With DD-r2SCANH, we obtain for lithium thiophosphate (Li3PS4) (Pmn2_1, #31) a calculated largest gap near EF of 4.920 eV and a calculated energy gap between occupied and unoccupied states of 4.920 eV.
With r2SCAN+SOC, we obtain for ordered Sc0.75Ga0.25N (C2/m, #12) a calculated largest gap near EF of 0.966 eV and a calculated energy gap between occupied and unoccupied states of 0.966 eV.
Calculations on copper gallium oxide (CuGaO2) (Pna2_1, #33) with HSE12 yield a calculated largest gap near EF of 1.561 eV and a calculated energy gap between occupied and unoccupied states of 1.561 eV. As measured, it has an optical gap of 1.47 eV (at an unstated temperature, by diffuse reflectance, on a powder).
With HSE06 hybrid DFT, we obtain for a neutral S-site vacancy (VS) in a sheet of WSTe (periodic cell with 36 atoms) a calculated largest gap near EF of 1.385 eV and a calculated energy gap between occupied and unoccupied states of 1.385 eV.
With r2SCAN0, we obtain for KLa2TaO6 (C2/m, #12) a calculated largest gap near EF of 6.351 eV and a calculated energy gap between occupied and unoccupied states of 6.351 eV.
With r2SCAN+rVV10, we obtain for Pb2CdSe3 (P-3m1, #164) a calculated largest gap near EF of 0.728 eV and a calculated energy gap between occupied and unoccupied states of 0.728 eV.
Calculations on a substitutional C impurity at the S site (CS) in chalcopyrite copper gallium sulfide (1 out of 16) with DFT-LDA yield a calculated largest gap near EF of 0.751 eV and a calculated energy gap between occupied and unoccupied states of 0.000 eV. When undoped CuGaS2 (chalcopyrite, I-42d) is measured, the band gap is 2.4 eV (direct).
Calculations on a substitutional Te impurity at the I site (TeI) in a sheet of LaPtI (1 out of 8) with HSE06 hybrid DFT yield a calculated largest gap near EF of 0.780 eV, a calculated energy gap between occupied and unoccupied states of 0.116 eV, a total spin magnetic moment of the cell of 1 μ_B and a highest spin moment of any atom of 0.077 μ_B.
With HISS, we obtain for a substitutional Bi impurity at the Y site (Bi_Y) in scheelite-type yttrium orthovanadate (I4_1/a, #88) (25% Bi-doped) a calculated largest gap near EF of 4.571 eV and a calculated energy gap between occupied and unoccupied states of 4.571 eV. Measurements on undoped YVO4 (zircon, I41/amd) find a band gap of 3.8 eV (single crystal, optical absorption and reflectance).
With HSE06 hybrid DFT, we obtain for a sheet of CdClI a calculated largest gap near EF of 3.908 eV and a calculated energy gap between occupied and unoccupied states of 3.908 eV.
Calculations on a substitutional Re impurity at the W site (ReW) in wolframite-type magnesium tungstate (P2/c, #13) (1 out of 4) with DD-r2SCANH (remark: doubtful) yield a calculated largest gap near EF of 2.831 eV. Experimentally, MgWO4 (P2/c) has an optical gap of 4.17 eV (at an unstated temperature, by ultraviolet–visible spectroscopy, on a sample made by solid-state reaction).
With r2SCAN meta-GGA, we obtain for a substitutional C impurity at the N site (CN) in Sr4N2BrI (R-3m, #166) (1 out of 8) a calculated largest gap near EF of 0.811 eV and a calculated energy gap between occupied and unoccupied states of 0.727 eV.
With TPSSh, we obtain for ordered Cd0.875Hg0.125S (P3m1, #156) a calculated largest gap near EF of 1.533 eV and a calculated energy gap between occupied and unoccupied states of 1.533 eV.
Calculations on Rh substituting for Ga in wurtzite GaN (P63mc) (1 in 18) with HSE06 hybrid DFT yield a calculated largest gap near EF of 1.173 eV, a calculated energy gap between occupied and unoccupied states of 0.000 eV, a total spin magnetic moment of the cell of 2 μ_B and a highest spin moment of any atom of 1.368 μ_B. Experiment gives undoped GaN (2H, P63mc) a band gap of 3.4 eV.
Calculations on a substitutional Sb impurity at the Pb site (SbPb) (site 2 of 2) in PTO (PbTiO3) (C2/c, #15) (1 out of 8) with HSE06 hybrid DFT yield a calculated largest gap near EF of 3.733 eV and a calculated energy gap between occupied and unoccupied states of 0.000 eV.
With HISS, we obtain for a substitutional As impurity at the S site (AsS) in Y2S2Se (Immm, #71) (1 out of 14) (remark: doubtful) a calculated largest gap near EF of 1.374 eV.
Calculations on a substitutional Hg impurity at the Cd site (HgCd) (site 2 of 3) in KLiCd3O4 (Cm, #8) (16.7% Hg-doped) with HSE06 hybrid DFT yield a calculated largest gap near EF of 1.927 eV and a calculated energy gap between occupied and unoccupied states of 1.927 eV.
Calculations on a substitutional Eu impurity at the La site (EuLa) in BaLa2RuO6 (R-3, #148) (1 out of 8) with HISS yield a calculated largest gap near EF of 2.947 eV, a calculated energy gap between occupied and unoccupied states of 2.947 eV, a total spin magnetic moment of the cell of 14 μ_B and a highest spin moment of any atom of 5.961 μ_B.
With r2SCAN+rVV10, we obtain for Au substituting for Al in AgAlTe2 (I-42d) (1 in 10) a calculated largest gap near EF of 1.442 eV and a calculated energy gap between occupied and unoccupied states of 0.000 eV. When undoped AgAlTe2 (I-42d) is measured, the band gap is 2.27 eV (300 K, room-temperature measurement quoted from Tell et al.).
With CAM-B3LYP, we obtain for a substitutional Se impurity at the Te site (SeTe) in W3MoS7Te (P3m1, #156) (1 out of 4) (remark: doubtful: the step to a band edge, which was taken from another method's bands, may not hold here) a calculated largest gap near EF of 3.748 eV and a calculated energy gap between occupied and unoccupied states of 3.748 eV.
Calculations on a substitutional Sb impurity at the Bi site (SbBi) in trirutile-type MgBi2O6 (25% Sb-doped) with HISS yield a calculated largest gap near EF of 2.638 eV and a calculated energy gap between occupied and unoccupied states of 2.638 eV. Measurements on undoped MgBi2O6 (P42/mnm) find an optical gap of 1.8 eV (diffuse reflectance).
Calculations on a substitutional Zn impurity at the Cu site (ZnCu) in copper(III) fluoride (CuF3) (P6_322, #182) (1 out of 6) with HSE06 hybrid DFT yield a calculated largest gap near EF of 2.312 eV, a calculated energy gap between occupied and unoccupied states of 0.000 eV, a total spin magnetic moment of the cell of 1 μ_B and a highest spin moment of any atom of 1.287 μ_B.
Calculations on a substitutional Cd impurity at the Mn site (CdMn) in H2MnPCO6 (C2/m, #12) (1 out of 4) with DFT (PBEsol) yield a calculated largest gap near EF of 1.483 eV and a calculated energy gap between occupied and unoccupied states of 1.483 eV.
With DFT (PBEsol), we obtain for the neutral Li interstitial (Li_i) in ordered CdSe0.125Te0.875 (Fmm2, #42) (periodic cell with 32 atoms) a calculated largest gap near EF of 0.570 eV and a calculated energy gap between occupied and unoccupied states of 0.000 eV.
Calculations on a substitutional Se impurity at the C site (SeC) in silver carbonate (Ag2CO3) (P2_1/m, #11) (25% Se-doped) with DD-r2SCANH yield a calculated largest gap near EF of 3.038 eV and a calculated energy gap between occupied and unoccupied states of 3.038 eV. Measurements on undoped Ag2CO3 (monoclinic, P21/m) find a band gap of 2.5 eV.
Calculations on a substitutional Sb impurity at the Si site (SbSi) (site 1 of 3) in ordered Ge0.75Si0.25 (P3, #143) (5.56% Sb-doped) with r2SCAN+SOC yield a calculated largest gap near EF of 0.219 eV and a calculated energy gap between occupied and unoccupied states of 0.000 eV.
Calculations on a substitutional As impurity at the Te site (AsTe) (next to 2 Cd and 2 Hg) in Cd4HgS3Te2 (Cm, #8) (1 out of 6) with HSE06 hybrid DFT yield a calculated largest gap near EF of 0.672 eV and a calculated energy gap between occupied and unoccupied states of 0.000 eV.
With HSE06 hybrid DFT, we obtain for a neutral Cs-site vacancy (VCs) (next to 6 F) in Cs4HF3 (Pm-3m, #221) (periodic cell with 32 atoms) a calculated largest gap near EF of 4.069 eV, a calculated energy gap between occupied and unoccupied states of 0.000 eV, a total spin magnetic moment of the cell of 0.999 μ_B and a highest spin moment of any atom of 0.098 μ_B.
Calculations on CdZn7Se2Te6 (Pmm2) with DFT (PBEsol) yield a calculated largest gap near EF of 0.901 eV and a calculated energy gap between occupied and unoccupied states of 0.901 eV.
Calculations on a neutral Br-site vacancy (VBr) in Li2HfBr6 (P-31m, #162) (periodic cell with 27 atoms) with optB88-vdW yield a calculated largest gap near EF of 3.223 eV and a calculated energy gap between occupied and unoccupied states of 0.000 eV.
Calculations on a neutral O-site vacancy (VO) (next to 2 Ni and 1 Te) in NiTeO4 (P-1, #2) (periodic cell with 36 atoms) with HSE06 hybrid DFT yield a calculated largest gap near EF of 2.827 eV, a calculated energy gap between occupied and unoccupied states of 2.827 eV, a total spin magnetic moment of the cell of 0.000 μ_B and a highest spin moment of any atom of 1.748 μ_B.
With r2SCANh, we obtain for Cu substituting for Si (site 1 of 2) in SiO2 (C2/c) (1 in 12) a calculated largest gap near EF of 4.917 eV, a calculated energy gap between occupied and unoccupied states of 1.724 eV, a total spin magnetic moment of the cell of 3 μ_B and a highest spin moment of any atom of 1.176 μ_B. When undoped SiO2 (amorphous, fused silica) is measured, the band gap is 8.9 eV.